Calculated properties

tetragonal H2Mg, at 3 GPa
functional: DFT-r2SCAN
bulk elastic modulus: 65 GPa
expt.: H2Mg (P42/mnm) at ambient pressure: bulk modulus = 43 GPa (give or take 2, at room temperature)